* EuCoGe3 (I4mm): DFT (PBEsol) lattice parameter a 4.242 angstrom, c 9.773 angstrom; vs observed: a = 4.319, c = 9.885 Å (BaNiSn3-type tetragonal, single crystal, x-ray diffraction)
* MgSiPAs (Cc): HSE06 hybrid DFT minimum nearest-neighbour distance 2.253 angstrom